How well do first-principles methods describe ThOs2 (Fd-3m)?

### Volume
| source | value | notes |
|---|---|---|
| experiment | 19.13 Å³/atom | diffraction |
| experiment | 19.04 Å³/atom | diffraction |
| DFT-r2SCAN | 18.98 Å³/atom | calculated |
| PET-OMat-S (machine-learned potential) | 19.26 Å³/atom | calculated |
| DFT-PBEsol | 18.56 Å³/atom | calculated |
| DFT-PBE | 19.19 Å³/atom | calculated |

### Lattice constant a
| source | value | notes |
|---|---|---|
| experiment | 7.705 Å | MgCu2 type |
| DFT-PBEsol | 7.637 Å | calculated |
| DFT-r2SCAN | 7.694 Å | calculated |